Simulation summary

- ordered Mg₀.₅Cd₀.₅Te (P3m1): vdW-DF-C09 calculated band gap 1.39 eV
- MgSnN₂ (R3m): revPBE+D3(BJ) compression modulus 116 GPa
- ordered OsIn₀.₅Ga₀.₅Zn₂ (R3̄m): PBE DOS near E_F (about ±0.2 eV) 0.522 states/eV per atom
- lonsdaleite Ge: MACE-MPA-0 (machine-learned potential) isotropic shear modulus μ (Hill approximation) 47.00 GPa, Hill Young's modulus E_H 117.1 GPa, stiffness matrix element C11 140.9 GPa, stiffness matrix element C12 49.75 GPa, stiffness matrix element C13 35.70 GPa, stiffness matrix element C33 167.8 GPa [experimental value: Ge (Fd-3m): shear modulus = 54.6 GPa, Young's modulus = 131.6 GPa (isotropic aggregate from single-crystal data)]
- 1T-SnSe₂ (P3̄m1), uniaxial [11̄00] strain of +0.5%: PBE+D3(BJ) volume 25.5 Å^3/atom [experimental value: unstrained SnSe2 (P-3m1): volume = 25.74 Å³/atom (diffraction)]
- Sn₃S₂Se (P3̄m1), uniaxial [112̄0] strain of -0.5%: r²SCAN volume 25.2 Å^3/atom
- LiAgPbN₂ (P4̄m2): PBE softest optical mode frequency at q = 0 (negative if unstable) 23.23 cm-1
- C54 TiGe2 (Fddd): optB88-vdW enthalpy of formation -0.35 eV per atom
- YSn3 (Fm-3m), at 2 GPa: LDA DOS near E_F (about ±0.2 eV) 0.709 states/eV per atom
- W₃Pt (Pm3̄m), at the lattice parameters of Fe₃Pt: vdW-DF-cx DOS near E_F (about ±0.2 eV) 0.597 states/eV per atom, Fermi-surface average of v_F 8.145 10⁵ m/s
- NbWS2Te2 (P3m1), +1.5% uniaxial strain along [11-20]: PBE+D3(BJ) ⟨ε_⊥⟩ -0.286 %
- PbSb2O6-type CaSb2O6 (P-31m), +2.25% uniaxial strain along [1-100]: PBEsol (remark: without LO-TO splitting) highest phonon wavenumber at q = 0 (without LO–TO splitting) 646 cm-1
- YIn₂AlO₆ (R3), uniaxial [0001] strain of +0.8%: PBEsol volume 12.0 Å^3/atom
- A-type Y₂O₃ (P3̄m1), -1% isotropic strain within the (101̄0) plane: HSE06@PBE calculated lowest direct bandgap 6.425 eV [experimental value: unstrained Y2O3 (cubic, Ia-3): band gap = 5.6 eV]
- V₃Fe₂CoSn₃ (P6̄2c): PBE calculated band gap on the k-point mesh, which may exceed the true gap (0 if below 0.1 eV) 0.00 eV
- ordered SnSe₀.₅S₀.₅ (P4/mmm): PBEsol volume 25.0 Å^3/atom
- WMoN (R3m), at 3 GPa: SevenNet-l3i5 (machine-learned potential) volume 12.1 Å^3/atom
- K₂AuF₄ (C2/m), initially P2/c: r²SCAN total energy with respect to the C2/m structure -0.01 meV per atom
- Ba₂FeTaO₆ (P4/mmm), -2% isotropic strain within the (001) plane: PBE (remark: not the ground state) out-of-plane strain ε_⊥ for the (001) orientation 2.308 %
- ordered HgS₀.₅Te₀.₅ (P4/mmm): PBEsol density ρ 9.741 g/cm^3, mean distance to the closest neighbouring atom 2.867 Å, lattice parameter a 4.083 Å, unit cell dimension c 5.735 Å, minimum pair distance r_min around Hg sites 2.867 Å
- MgCuO₂ (Pmc2₁): PET-OMat-S (machine-learned potential) volume 12.0 Å^3/atom
- Cs2TeI6 (Fm-3m), +2.4% shear strain between [110] and [001]: PET-OMat-S (machine-learned potential) ΔE vs. the undeformed cell 0.558 meV per atom, shearing stress (τ) 0.141 GPa
- Cd₄SbB₃O₁₀ (Cm): PBE+D4 electron effective mass 0.91 m_0
- ordered YSc₂.₅Ga₀.₅N₄ (P4/mmm): PBEsol isotropic shear modulus μ (Hill approximation) 136.6 GPa, Hill Young's modulus E_H 332.6 GPa, stiffness matrix element C11 363.4 GPa, stiffness matrix element C12 95.34 GPa, stiffness matrix element C13 115.5 GPa, stiffness matrix element C33 389.5 GPa
- NbCrAlC (P6̄m2), +0.8% isotropic strain within the (112̄0) plane: PBEsol DOS near E_F (about ±0.2 eV) 0.669 states/eV per atom, ΔE vs. the undeformed cell 1.841 meV per atom, avg. in-plane stress (+ = tension) 3.094 GPa
- FePt₆Si (P4/mmm): PBEsol lattice parameter a 3.860 Å, unit cell dimension c 7.703 Å, density ρ 18.15 g/cm^3, mean distance to the closest neighbouring atom 2.725 Å
- Co₂Te₂O₉ (Fdd2): PBE+U net spin moment 0.21 μ_B/atom
- ordered Hf₀.₇₅Ti₀.₂₅O₂ (P4̄m2): r2SCAN+rVV10 volume 10.6 Å^3/atom
- orthorhombic BaTiO₃: GLLB-SC electron effective mass 0.88 m_0 [experimental value: BaTiO3 (P4mm): electron mass = 6.5 m_e (n-type)]
- InAl3O6 (R3): MACE-MPA-0 (machine-learned potential) compression modulus 202 GPa
- ordered CdS₀.₂₅Se₀.₅Te₀.₂₅ (P3m1), +1% isotropic strain within the (0001) plane: PBE+D3 (remark: doubtful: the gap is so narrow that the bands may be crossed or inverted) calculated lowest direct bandgap 0.107 eV
- PdCoNi₆ (R3̄m), P = 20 GPa: PBEsol DOS near E_F (about ±0.2 eV) 1.474 states/eV per atom, near-E_F spin polarization -55.20 %, maximum site-projected spin moment 1.805 Bohr magnetons